Computed values

Calculations on a sheet of Sn5S7Se3 (Cm) (2 layers) with PBE+D3(BJ) yield a cleavage energy of 0.36 J/m².
Calculations on a (100) slab of NbNO (I41md) (7.8 Å film) with HSE06@PBE yield a conduction band minimum below the vacuum level of 4.25 eV.
Calculations on a (11-20) slab of CuPt-ordered Ga0.5Al0.5As (16.0 Å film) with GGA-PBEsol yield an ionization potential (IP) of 5.14 eV.
With DFT-LDA, we obtain for an isolated sheet of 3R-MoS2 (R3m) (3 layers) (remark: doubtful) an ionization potential (IP) of 5.41 eV. Experimentally, MoS2 (2H monolayer, P63/mmc) has an ionisation energy of 6.02 eV (monolayer, UPS).
Calculations on a (11-20) slab of ordered In0.4Ga0.6As (R3m) (8.2 Å film) with GGA-PBEsol yield an ionization potential (IP) of 4.96 eV.
With DFT-LDA, we obtain for a (001) slab of body-centered tetragonal In (11.3 Å film) (remark: doubtful: it includes the strain energy of another functional's geometry) a specific surface energy of 0.59 J/m². As measured, In (I4/mmm) has a mean surface energy of 0.63 J/m² (generally measured just below melting point).
Calculations on zincospiroffite (Zn2Te3O8) with GGA-PBE (remark: doubtful: it includes the strain energy of another functional's geometry) yield a ΔE_f of -1.00 eV per atom. Experimentally, it has a formation enthalpy of -1722 kJ/mol (powder, 298.15 K, acid-solution calorimetry in 5 N HCl).
With PET-MAD-S 1.6 (machine-learned potential), we obtain for a nitrogen dopant on a carbon site (NC) (next to 2 Hf and 4 Ta) in Ta3HfC4 (Pm-3m) (1 in 16) a substitution energy E_sub of -1.28 eV.
With PET-MAD-S 1.6 (machine-learned potential), we obtain for a zirconium dopant on a titanium site (ZrTi) in TaTiSi4 (C2) (1 in 5) a substitution energy E_sub of -0.01 eV.
With GGA-PBE, we obtain for a (110) film of HfSi2 (about 11 Å thick) a workfunction of 3.21 eV.
Calculations on a (110) slab of Al3ZnNi3Fe (P4mm) (10.3 Å film) with SevenNet-0 (machine-learned potential) yield a specific surface energy of 1.41 J/m².
With optB88-vdW, we obtain for a hydrogen dopant on an oxygen site (HO) (5-fold site) in Na2RbBO3 (Pmmn) (16.7% H) a calculated energy gap between occupied and unoccupied states of 0.000 eV.
Calculations on CdPt6Li (P4/mmm) with r²SCAN yield a N(E) within ~0.4 eV of E_F of 0.687 states/eV per atom.
Calculations on rock-salt CsI with HSE06@PBE yield a calculated band gap E_g of 4.93 eV. In the lab, CsI (B2 (CsCl type), Pm-3m) shows a band gap of 6.4 eV (at zero pressure).
Calculations on GeSc2Se4 (I-4m2) with GGA-PBE yield a ΔE_f of -1.19 eV per atom.
Calculations on a (100) slab of ordered Hf0.5Ti0.5O2 (I-4m2) (5.8 Å film) with HSEsol yield an ionization potential (IP) of 7.76 eV.
Calculations on a (001) slab of WTa2Si6 (C222) (13.0 Å film) with GGA-PBEsol yield a specific surface energy of 2.48 J/m².
Calculations on ordered Ga0.75Al0.25P0.5As0.5 (Cm) with PET-OMat-S+D3(BJ) (machine-learned potential) yield a ΔE_f of -0.38 eV per atom.
Calculations on a sheet of PtTe (R-3m) (1 layer) with rev-vdW-DF2 yield an average nearest-neighbor distance of 2.616 Å, a separation of the outermost nuclei along the surface normal of 4.038 Å and an a-axis length of 3.955 Å.
With HSE, we obtain for neutral hydrogen at an interstitial site (H_i) in MnS (R-3m) (28-atom cell) a calculated widest gap in the density of states around E_F of 2.018 eV, a calculated energy gap between occupied and unoccupied states of 2.018 eV, a net μ_spin per cell of 1 μ_B and a largest atomic spin magnetic moment of 4.388 μ_B.
Calculations on SnGe2Si9 (Cm) with r²SCAN yield a CBM effective mass of 0.27 m_e.
With GGA-PBEsol, we obtain for monoclinic GaInO3 (C2/m) a volume of 12.4 Å3/atom. Measurements on GaInO3 (P63/mmc) find a volume of 11.42 Å³/atom (diffraction).
With PET-OMat-S (machine-learned potential), we obtain for a silicon dopant on an antimony site (SiSb) in a sheet of BiSbSeTe2 (1 in 4) a substitution energy E_sub of 0.87 eV.
Calculations on an antimony dopant on a silicon site (SbSi) in ordered MgSn0.5Si0.5N2 (I-4) (1 in 4) with DFT-LDA (remark: doubtful) yield a ⟨d_NN⟩ (dopant site, 4-fold coordination) of 2.027 Å.